Simulation summary

PVO$_{4}$ in Cmmm, orthorhombic, at the lattice parameters of PNbO$_{4}$ by GGA-PBEsol (remark: doubtful) -> maximum spin magnetic moment on a single atom 0.960 μ_B; vs experiment: PVO4 (Cmcm): ordered moment = 0.8 μB (for V, at 2 K, by neutron diffraction, on a powder)
Cu$_{2}$NiSn in Amm2, orthorhombic by GGA-PBEsol -> d$_{max}$ from Cu to its first coordination shell 2.918 Å
NaSb in P2$_{1}$/c, monoclinic, -2.4% biaxial strain parallel to (100) by r²SCAN -> hole effective mass (harmonic mean over directions) 0.747 m_0, total energy per atom referenced to zero strain 5.653 meV per atom, mean in-plane stress σ$_{∥}$ (positive = tensile) -1.330 GPa
ordered Si$_{0.5}$Ge$_{0.5}$ in R$\bar{3}$m, rhombohedral, +1% biaxial strain parallel to (0001) by PBE0@PBE -> calculated band gap 1.50 eV; vs experiment: Si0.5Ge0.5 (alloy, amorphous): optical gap = 1.43 eV (film, hydrogenated a-Si,Ge:H, about 50 at.% Ge, magnetron sputtered, Tauc plot)